TaInO4 (Cmmm) was studied in r²SCAN, where its V/N equals 12 Å3/atom. Experimentally, TaInO4 (P2/c) has a volume of 11.98 Å³/atom (diffraction).